Simulation summary

Compound	Space group	Method	V/N [A^3/atom]	measured
MnVO3	R-3, no. 148	PBE	10.3	-
Ca2As	I4/mmm, no. 139	PBE	27.6	-
La2Ni3Cu14	R-3m	r2SCAN	13.7	-
Ti2Co3Sn2	R-3m, no. 166	r2SCAN	15.1	-
Tl2Cu8S7	I-4m2, no. 119	r²SCAN+rVV10	17.6	-
Nb2CBr2	P-3m1, no. 164	rev-vdW-DF2	18.6	-
LaMnNi4	Cmmm	r2SCAN	14.8	-
CsPbCl3	P63mc	r²SCAN+rVV10	34.7	CsPbCl3 (Pm-3m): volume 35.22 Å³/atom (diffraction)
quadruple perovskite LaMn3Cr4O12	-	PBE	10.2	-
Hf2Be4O	P-6m2, no. 187	r2SCAN	11.8	-
Rb3VO(CO3)(O2)2	Cm	r2SCAN	16.6	-
AsOBr	C2, no. 5	r²SCAN+D4	27.0	-